Computed values

Compound & Space group & System & Theory & Remark & Highest zone-center phonon [cm-1] & experimental value \\
\hline
Zn2MgSSe2 & I-4m2 & - & PET-OMAD-S (machine-learned potential) & without LO-TO splitting & 334 & - \\
WMo2Ru & Fm-3m & - & PBE & without LO-TO splitting & 173 & - \\
Mo3Ta & Cmmm & - & PBEsol & without LO-TO splitting & 259 & - \\
B2 AlNi & - & - & LDA & without LO-TO splitting & 309 & - \\
HfZr2TiN4 & I-4m2 & - & SevenNet-l3i5 (machine-learned potential) & without LO-TO splitting & 532 & - \\
NiB & Cmcm & +2% biaxial strain in the (001) plane & PET-MAD-S 1.6 (machine-learned potential) & without LO-TO splitting & 735 & - \\
CaAl2S4 & I-4 & - & PET-OMat-S (machine-learned potential) & doubtful: it relaxed to a cell whose proportions differ from the given one's by over 8%; without LO-TO splitting & 451 & - \\
zinc-blende CdTe & - & (001) in-plane biaxial strain of +0.5% & PBEsol & without LO-TO splitting & 141 & unstrained CdTe (F-43m): highest zone-centre phonon = 141 cm⁻¹ (Raman scattering) \\
ZrMo3N4 & P-6m2 & - & r2SCAN & without LO-TO splitting & 673 & - \\
OsO2 & P42/mnm & - & r2SCAN & without LO-TO splitting & 727 & highest zone-centre phonon = 726 cm⁻¹ (single crystal, polarized Raman) \\
RuWSi & F-43m & - & PET-OMat-S (machine-learned potential) & without LO-TO splitting & 301 & - \\
Cu2ZnGe & Fm-3m & - & PET-OMat-S (machine-learned potential) & without LO-TO splitting & 151 & - \\